Calculated properties

CsRb5Au2Br4 [C2/m], -1.5% biaxial strain in the (001) plane, other dimensions held
functional: evGW@r²SCAN
calculated minimum direct band gap: 5.968 eV

Sn3Pb3C4Ge2 [Cm]
functional: r2SCAN meta-GGA
avg. distance from Pb to its 2 NNs: 2.348 Å
avg. distance from Sn to its 2 NNs: 2.216 Å

ZrSn2S3Se3 [P3m1], +1% (0001) biaxial strain
functional: r²SCAN+D3(BJ)
calculated minimum direct band gap: 1.261 eV

SrHfPd2Al [I-4m2]
functional: MACE-MPA-0 (machine-learned potential)
frequency of the lowest Γ-point optical mode (negative values denote imaginary frequencies): 84.71 1/cm

BaCu2GeS4 [P3121], -0.8% biaxial strain in the (0001) plane
functional: HSE06 hybrid DFT
calculated E_gap: 2.4 eV
experiment: unstrained BaCu2GeS4 (P3121): band gap = 2.47 eV (powder)

RbZnScBr6 [P312]
functional: RS-DDH
calculated minimum direct band gap: 5.492 eV

YNiGe2 [R-3m]
functional: r2SCAN meta-GGA
N(E) within ~0.2 eV of EF: 0.294 states/eV per atom
Fermi velocity averaged over the Fermi surface: 6.492 10⁵ m/s
unscreened plasma energy averaged over polarisation directions: 4.497 eV
bare in-plane plasma frequency ωp,ab: 4.445 eV
Drude plasma frequency for light polarized along c: 4.598 eV
⟨ρλ⟩ (orientational average): 17.61 10⁻¹⁶ Ω m²

HfZrTiSe6 [P312]
functional: rVV10
volume: 25 A^3/atom

Cd7Se6Te [R3m]
functional: MACE-MPA-0 (machine-learned potential)
elastic modulus C44: 11.18 GPa
isotropic Poisson ratio (VRH): 0.349
polycrystalline longitudinal sound velocity: 3.240 km/s
polycrystalline transverse sound velocity: 1.560 km/s
θD from elastic constants: 165.9 K

CdB2PbO6 [R-3]
functional: M06-SX
calculated minimum direct band gap: 3.934 eV

double perovskite Ba2ScNbO6, P = 4 GPa
functional: DFT (PBEsol)
remark: without LO-TO splitting
highest optical phonon frequency at Γ: 820 1/cm

PdPtAgGa [I4/mmm], -2% (001) biaxial strain
functional: DFT (PBEsol)
frequency of the lowest Γ-point optical mode (negative values denote imaginary frequencies): 81.19 1/cm

ScBiSe [I4/mmm]
functional: DFT (PBEsol)
frequency of the lowest Γ-point optical mode (negative values denote imaginary frequencies): -33.24 1/cm

PtNi4 [I4/m]
functional: N12
calculated E_gap: 0.0 eV

ordered Cs0.5Rb0.5NaCdO2 [Cm]
functional: MACE-MPA-0 (machine-learned potential)
bulk modulus K: 38 GPa

ordered ZrS2Br1.5Cl0.5 [P1]
functional: DD-r²SCANH
calculated E_gap: 3.0 eV

As2OS2 [P1]
functional: rVV10
remark: doubtful
reciprocal of the direction-averaged inverse hole effective mass: 0.535 m0

tau-MnAl [P4/mmm]
functional: r²SCAN+rVV10
N(E) within ~0.4 eV of EF: 0.514 states/eV per atom
degree of spin polarisation around EF: -42.35 %
highest spin moment of any atom: 2.858 Bohr magnetons
experiment: MnAl (τ, P4/mmm): ordered moment = 1.94 μB (for Mn)

Li6S2Se [I4/mmm]
functional: optB88-vdW
remark: doubtful
conduction-band effective mass: 0.40 m0

Rb2SO2F4 [I4/mmm]
functional: CAM-B3LYP
calculated E_gap: 9.7 eV

LaZnSi [I41md]
functional: DFT-LDA
N(E) within ~0.2 eV of EF: 0.752 states/eV per atom

BaAgSi3 [I4mm]
functional: r2SCAN meta-GGA
phonon-limited basal-plane resistivity at 300 K: 15.87 micro-ohm cm
phonon resistivity ρph parallel to c at T = 300 K: 91.44 micro-ohm cm
λep: 0.434
electron mean free path λ (300 K): 9.410 nm

perovskite Ti3AlC, +1.2% (001) biaxial strain
functional: PET-MAD-S 1.6 (machine-learned potential)
total energy per atom referenced to zero strain: 3.577 meV atom⁻¹
avg. in-plane stress (+ = tension): 3.286 GPa

TaAlN [P4/nmm]
functional: HSE06 hybrid DFT
formation energy per atom: -0.6 eV per atom